DFT results

crystal	space group	case	experiment	functional	remark	result
full-Heusler SnCo$_2$Mn	-	-3% strain applied along the [110] axis	unstrained SnCo2Mn (Fm-3m): saturation moment per atom 1.258 μB (5 K, SQUID magnetometry)	PBEsol+SOC	-	net moment 1.25 μB/atom
NbAlBa$_2$O$_6$	Fm$\bar{3}$m	-	-	PBEsol	-	bulk modulus 173 GPa
Hf3Zn	Pm-3m	-	-	PET-OMat-S (machine-learned potential)	-	energy of formation -0.07 eV/atom
PdMgSrGe$_2$	I$\bar{4}$m2	+1.5% shear, axes [100] and [001]	-	HSE06	without LO-TO splitting	top optical phonon 280 cm-1
Sn$_3$In$_5$Ni$_4$	P$\bar{4}$3m	-	-	SCAN	-	energy of formation -0.22 eV/atom
CoMgSb	F$\bar{4}$3m	-	-	r²SCAN-L	-	volume 18.1 Å³/atom
zincblende ZnS	F$\bar{4}$3m	+2% strain along the [001] axis, no transverse cell relaxation	unstrained ZnS (cubic, F-43m): band gap 3.68 eV (298 K)	HISS	-	calculated band gap 3.79 eV
ordered GaP$_{0.5}$As$_{0.5}$	P3m1	+3.38% shear, axes [11$\bar{2}$0] and [1$\bar{1}$00]	-	HSE06	-	mean distance to the nearest neighbour 2.392 Å; shortest distance from P to its first shell of neighbours 2.376 Å; longest distance from P to its first shell of neighbours 2.411 Å
AuPd$_7$	Fm$\bar{3}$m	-	-	PET-MAD-S 1.6 (machine-learned potential)	-	lowest optical phonon at the zone centre (negative if imaginary) 88.50 cm⁻¹
MoTa$_2$V	P4/mmm	-	-	PBEsol	-	phonon-limited resistivity at 300 K 13.1 μΩ cm
LiTl2GaF6	P-3m1	-	-	WC	-	calculated smallest direct gap 4.697 eV
CsRbOsO2F4	Cm	-	-	r²SCAN	-	static permittivity 8.0